At the PET-MAD-S 1.6 (machine-learned potential) level, HfTiB2 (Pmc21) (+2% uniaxial strain along [100]) shows a cell volume per atom of 12.0 Å3/atom.
At the DFT (r2SCAN) level, B1 ZrN shows a cell volume per atom of 12.1 Å3/atom. Measurements on ZrN (Fm-3m) find a volume of 11.99 Å³/atom (diffraction).
According to DFT (r2SCAN), GaAlAs2 (P-3m1) has a cell volume per atom of 18.7 Å3/atom.
At the DFT-PBE level, Ga2AlBAs4 (P3m1) (uniaxial strain ∥ [1-100]: -1.5%) shows a cell volume per atom of 21.1 Å3/atom.
According to DFT-PBE, PtCoNi2B2 (Fmm2) has a cell volume per atom of 9.7 Å3/atom.
According to DFT-PBEsol, NaZnGa8 (C2/m) has a cell volume per atom of 19.5 Å3/atom.
According to DFT-PBE, In3GaAs4 (R3m) (uniaxial strain ∥ [0001]: +3.6%) has a cell volume per atom of 28.8 Å3/atom.
According to MACE-MPA-0 (machine-learned potential), CoCrO4 (Cmcm) has a cell volume per atom of 12.7 Å3/atom. In experiments on CoCrO4 (Cmcm), the volume is 11.92 Å³/atom (diffraction).